First-principles data

According to PBE0, Rb2ZrF6 [I4/m] has a computed E_g of 9.52 eV.
According to r2SCAN+rVV10, CsAgCl2 [Cmcm] has a mean atomic volume of 29.0 Å³ per atom. In experiments on it, the volume is 29.84 Å³/atom (diffraction).
At the derived from the RPA on formation and cohesion (on PBEsol's orbitals) level, CaLa2ZrO6 [R3, no. 146] shows an E_form(RPA) normalised by the number of O atoms of -5.88 eV.
At the HSEsol level, cubic barium tin oxide [Pm-3m, no. 221] shows a total magnetic moment per atom of 0.00 μ_B/atom.
At the r2SCAN+U, with Eu²⁺ and U = 5 eV level, Eu2MgF6 [P-3m1, no. 164] shows a position of the lowest unoccupied 4f level (r2SCAN+U) of 14.8 eV and a position of the highest occupied 4f level (r2SCAN+U) of 3.9 eV.
According to r2SCAN0, K3Sm(PO4)2 [P2_1/m, no. 11] (remark: 4f levels left out) has a computed E_g of 8.05 eV.
According to hybrid DFT (HSE06), LiNiPO4 [Cmcm] has a total magnetic moment per atom of 0.00 μ_B/atom.
At the DFT (r2SCAN) level, KSnI3 [Pnma] shows a r2SCAN high-frequency relative permittivity of 5.79.
At the r2SCAN+U level, CsNiO2 [C2/m, no. 12] shows an energy above the convex hull of competing phases of -4 meV/atom.
According to DFT (r2SCAN), Ta3AlC2 [P63/mmc] has a ΔH_f of -0.64 eV per atom.
At the DFT (r2SCAN) level, LiBaCuS2 [I-4m2, no. 119] shows a total magnetic moment per atom of 0.00 μ_B/atom.
At the DFT (r2SCAN) level, ordered Ge0.5Si0.5O2 [I4_1md, no. 109] shows a ΔH_f of -2.32 eV per atom.
According to DFT (PBE), Zr2Cu8Be9 [R-3m, no. 166] has a volumetric mass density of 6.07 g/cm3, an energy above the convex hull of competing phases of -6 meV/atom, a cohesion energy of 4.09 eV per atom and an electronic density of states at the Fermi level N(E_F) of 0.32 per eV per atom.
At the r2SCAN+U+rVV10 level, CoWCl5 [R3m, no. 160] shows a total magnetic moment per atom of 0.00 μ_B/atom.
At the DFT (r2SCAN) level, AgBaF4 [I4/mcm, no. 140] shows a mean atomic volume of 17.7 Å³ per atom.
According to DFT (r2SCAN), Pt2ZrS4 [I4_1/a, no. 88] has a bulk modulus K of 127 GPa.
According to DFT (r2SCAN), Rh6Ga3Si [Pmn21] has a volumetric mass density of 10.51 g/cm3, an energy above the convex hull of competing phases of 22 meV/atom, a cohesion energy of 5.25 eV per atom and an electronic density of states at the Fermi level N(E_F) of 0.42 per eV per atom.
According to DFT (r2SCAN), Zr4Co2In5 [P2/m, no. 10] has a ΔH_f of -0.40 eV per atom.
According to r2SCAN+rVV10, TiAsTe [Immm, no. 71] has a bulk modulus K of 93 GPa.
At the DFT (r2SCAN) level, Ni2Ge [P63/mmc] shows a mean atomic volume of 11.5 Å³ per atom.
At the hybrid DFT (HSE06) level, Cs2CuInCl6 [I4/mmm, no. 139] shows a computed E_g of 0.98 eV.
According to DFT (r2SCAN), CuMn2F6 [C2, no. 5] has a mean atomic volume of 12.2 Å³ per atom.
At the hybrid DFT (HSE06) level, RbGaSe2 [I-42d, no. 122] shows a computed E_g of 2.69 eV.
According to DFT (r2SCAN), lutetium oxide fluoride [P4/nmm, no. 129] has a ΔH_f of -4.02 eV per atom.
At the r2SCAN+rVV10 level, CsAuO2 [Pnma, no. 62] shows a total magnetic moment per atom of 0.00 μ_B/atom.
At the r2SCAN+U level, α-stannous oxide [P4/nmm, no. 129] shows a volumetric mass density of 6.25 g/cm3. In the lab, SnO (P4/nmm) shows a density of 6.45 g/cm³ (tetragonal, 298 K).
According to DFT (PBE), zirconium oxide [Fd-3m, no. 227] has a volumetric mass density of 2.19 g/cm3, an energy above the convex hull of competing phases of 232 meV/atom and a cohesion energy of 7.34 eV per atom. Experiment gives ZrO2 (P21/c) a cohesive energy of 7.59 eV per atom (atomization enthalpy at 298 K, from measured heats, thermochemical cycle). Experiment gives ZrO2 (monoclinic, P21/c) a density of 5.83 g/cm³.
At the HSEsol level, RbAuTe [Pmma, no. 51] shows a computed smallest valence-to-conduction band separation at the same k-point of 1.46 eV, a volumetric mass density of 6.33 g/cm3 and an energy above the convex hull of competing phases of -56 meV/atom.
According to the RPA on formation and cohesion (on r2SCAN's orbitals), cubic SrF2 [Fm-3m] has a RPA-calculated E_form of -4.19 eV per atom and a RPA cohesive energy of 5.19 eV per atom. In the lab, it shows a formation enthalpy of -289 kcal/mol (298 K) and a cohesive energy of 1534 kJ/mol (atomization energy of the solid, per formula unit).
According to r2SCANh, Pb2YF7 [C2/c, no. 15] has a total magnetic moment per atom of 0.00 μ_B/atom.
At the DFT (r2SCAN) level, Ca2Hf3Ta2O13 [P1, no. 1] shows a ΔH_f of -3.50 eV per atom.
At the DFT (r2SCAN) level, Sc2Pt3Zn [P2_1/m, no. 11] shows a computed E_g of 0.00 eV.